{"formula": "B1 YSb", "xc": "r2SCAN+rVV10", "mean atomic volume [Å³/atom]": 29.6, "measured": "volume 29.28 Å³/atom (diffraction)"}
{"formula": "rhombohedral Sr4Ca5MgTe10", "sg": "R-3m", "xc": "r²SCAN", "mean atomic volume [Å³/atom]": 33.9}
{"formula": "trigonal CaGa4As4", "sg": "P-3m1", "xc": "r²SCAN", "mean atomic volume [Å³/atom]": 22.9}
{"formula": "Cd2AsBr", "sg": "I-42d", "xc": "HSE06+D3", "mean atomic volume [Å³/atom]": 30.0}